Computed values

## triclinic Al5GaAs4Sb2 (P1), +1% biaxial strain in the (100) plane
LDA results
theoretical direct gap Eg,dir: 0.734 eV

## SnSiO4 (P21212)
HSE06@PBE results
theoretical direct gap Eg,dir: 4.360 eV

## monoclinic gallium aluminum nitride (Ga3AlN4) (Cm), +3% biaxial strain in the (001) plane, other dimensions held
PBE results
theoretical direct gap Eg,dir: 1.558 eV
experimental value: Ga3AlN4 (alloy, P63mc): band gap 3.95 eV (film, 106 nm, 300 K, spectroscopic ellipsometry)

## rhombohedral potassium indium sulfide (KInS2) (R-3m)
PBE0@PBE results
theoretical direct gap Eg,dir: 3.547 eV

## SrLaZnSbO6 (F-43m)
r2SCAN results
theoretical direct gap Eg,dir: 2.715 eV

## monoclinic Sn4Se5S3 (Cm), +1% biaxial strain in the (010) plane
HSE06@PBE results
theoretical direct gap Eg,dir: 1.048 eV

## monoclinic GeSi2N4 (P21/m), -3% biaxial strain in the (001) plane, other dimensions held
PBE0@PBE results
theoretical direct gap Eg,dir: 6.433 eV

## As2S3, sheet, +1% uniaxial strain in its plane, at right angles to a shortest lattice vector
HSE06@PBE results
theoretical direct gap Eg,dir: 3.231 eV

## Y2Se3, sheet, on the lattice of Bi2Se3
HSE06@PBE results
theoretical direct gap Eg,dir: 3.463 eV

## InAlO3 (R3)
PBE results
theoretical direct gap Eg,dir: 2.409 eV

## wurtzite magnesia
HSE03 results
theoretical direct gap Eg,dir: 4.836 eV
experimental value: MgO (Fm-3m): band gap 7.77 eV

## cubic cesium titanium selenide (Cs4TiSe4) (P-43m)
r2SCAN results
theoretical direct gap Eg,dir: 2.512 eV

## rutile HfO2 (P42/mnm)
PBE+SOC results
theoretical direct gap Eg,dir: 4.010 eV
experimental value: HfO2 (monoclinic, P21/c): smallest direct gap 5.61 eV (powder, 300 K, diffuse reflectance)

## orthorhombic dicalcium germanide
HSE06@PBE results
theoretical direct gap Eg,dir: 0.815 eV

## rhombohedral iron scandium oxide (FeScO3) (R32)
PBEsol0 results
theoretical direct gap Eg,dir: 4.768 eV
largest atomic spin magnetic moment: 3.947 μ_B
experimental value: FeScO3 (R3c): ordered moment 3.71 μB (for Fe, roughly, at 5 K)

## monoclinic gallium aluminum phosphide (Ga5AlP6) (Pm)
HSE06@PBE results
theoretical direct gap Eg,dir: 2.279 eV

## SnSi3 (Pmn21)
PBE0@PBE results
theoretical direct gap Eg,dir: 1.369 eV

## Bi2Te2Se, ultrathin sheet, +0.75% biaxial strain in its plane
HSE06@PBE results
theoretical direct gap Eg,dir: 1.619 eV

## rhombohedral sodium lithium tantalum oxide (NaLiTa2O6) (R32)
PBE results
theoretical direct gap Eg,dir: 3.012 eV

## tetragonal tin silicide (SnSi9) (I-4m2)
LAK results
theoretical direct gap Eg,dir: 0.821 eV

## Sc7InN8 (P2/m)
r2SCAN results
theoretical direct gap Eg,dir: 0.784 eV

## CdI2-type hafnium diselenide
LDA (VWN) results
theoretical direct gap Eg,dir: 1.303 eV
experimental value: smallest direct gap 2.02 eV (1T, reflectivity)

## rhombohedral GeSb2STe3 (R3m)
HSE06 results
remark: doubtful: the step to a band edge, which was taken from another method's bands, may not hold here
theoretical direct gap Eg,dir: 0.180 eV

## trigonal magnesium zinc oxide (MgZn3O4) (P3m1)
LDA results
theoretical direct gap Eg,dir: 1.157 eV
experimental value: Mg0.25Zn0.75O (alloy, wurtzite, P63mc): band gap 3.8 eV (film, 300 K, optical absorption)

## cubic barium fluoride, -3% biaxial strain in the (110) plane, other dimensions held
HSE06@PBE results
theoretical direct gap Eg,dir: 8.984 eV
experimental value: unstrained BaF2 (fluorite, Fm-3m): smallest direct gap 11.0 eV (single crystal, Γ15-Γ1 interband transition, above exciton peak, reflection spectra)

## orthorhombic Ga3AlB2N6 (Amm2), at 0.5 GPa
HSE06@PBE results
theoretical direct gap Eg,dir: 3.330 eV

## tungsten disulphide (WS2), ultrathin sheet, +3% biaxial strain in its plane
r2SCAN results
theoretical direct gap Eg,dir: 1.559 eV

## Y2TaNbO8 (C2), +3% uniaxial strain along [010], other dimensions held
HSE06@PBE results
theoretical direct gap Eg,dir: 5.963 eV

## Sn3GeS8, ultrathin sheet, +1% uniaxial strain along a shortest lattice vector
HSE06 results
theoretical direct gap Eg,dir: 2.116 eV

## cubic cadmium(II) sulfide (CdS) (Fm-3m), on the lattice of CaS
PBE0 results
theoretical direct gap Eg,dir: 2.359 eV
experimental value: unstrained CdS (wurtzite, P63mc): band gap 2.42 eV (at Γ)

## tetragonal AlBN2 (P-4m2), -3.6% biaxial strain in the (001) plane
LDA (VWN) results
theoretical direct gap Eg,dir: 3.301 eV

## GeSiC2 (P3m1)
GW (G0W0 from PBE) results
theoretical direct gap Eg,dir: 4.785 eV